Computed values

- AsIr2S2Sb (space group P21), (001) slab, film thickness 5.9 Å: DFT-PBEsol ionization potential (IP) 4.92 eV
- AlCl3 (space group C2/m), atomically thin sheet, 2-layer-thick film: r²SCAN+D3(BJ) mean nearest-neighbour distance 2.322 Å, distance between the outermost atomic planes 8.509 Å, mean layer spacing 5.856 Å
- FeSi-type RuSi (space group P213): DFT-PBE calculated electronic band gap 0.23 eV [expt.: band gap = 0.26 eV (electrical transport)]
- O3-NaScO2 (space group R-3m), (11-20) surface, 4.7 Å film: PET-OMat-S (machine-learned potential) E_surf 1.57 J m-2
- CoNiRu2 (space group Pmmm): DFT-PBEsol minimum optical phonon frequency ω_min at the Γ point (imaginary modes negative) 133.9 1/cm
- beta-Ga2Se3, (010) slab, film thickness 5.8 Å: PBE+D3(BJ) ionization potential (IP) 5.36 eV
- N2TiZr (space group R-3m): PBE+U DOS near EF (about ±0.4 eV) 0.399 states/eV per atom
- C2Si (space group P3m1), (11-20) slab, film thickness 5.9 Å: DFT-r2SCAN E_surf 1.58 J m-2